Computed values

HfCl₄ (P2/c) | GW (G₀W₀@r2SCAN) | theoretical band gap 6.67 eV
GdClF2 (Cmcm) | HSE06 | theoretical band gap 6.43 eV
Sr2SiTe2Se2 (P21/m) | HSE06 | theoretical band gap 1.78 eV
GaAlSb2 (P-4m2) | evGW0 | theoretical band gap 1.33 eV
CdAsS₃ (C2/m) | HSE06 | theoretical band gap 2.58 eV
Ca₂Sb₂O₇ (Fd3̄m) | HSE06 | theoretical band gap 1.44 eV; vs measured: Ca2Sb2O7 (orthorhombic, Imma): band gap 4.5 eV (powder, UV-vis diffuse reflectance)
MgHg₂S₃ (Imm2) | HSE06 with spin-orbit coupling | theoretical band gap 1.53 eV
dolomite-type BaTi(BO₃)₂ | HSE06 | theoretical band gap 4.34 eV
BaAl₂Te₄ (P4/nbm) | HSE06+D3 | theoretical band gap 2.12 eV
Ca₄Ta₂O₉ (P3̄c1) | HSE06 | theoretical band gap 6.28 eV
Sr₂OS (P4/nmm) | r2SCAN+rVV10 | theoretical band gap 3.02 eV
Cd₄Te₃Se (I4̄2m) | HSE06 | theoretical band gap 1.49 eV
L12 ZrRh3 (Pm-3m), no spin | r2SCAN | theoretical band gap 0.00 eV
CuMg₂GaSe₄ (I4̄2m) | HSE06 | theoretical band gap 2.22 eV
Cu2ZnSiSe4 (I-4) | HSE06 | theoretical band gap 1.98 eV; vs measured: Cu2ZnSiSe4 (orthorhombic, wurtzite-derived, Pmn21): band gap 2.2 eV
antiperovskite K₃OBr | HSE06 | theoretical band gap 2.15 eV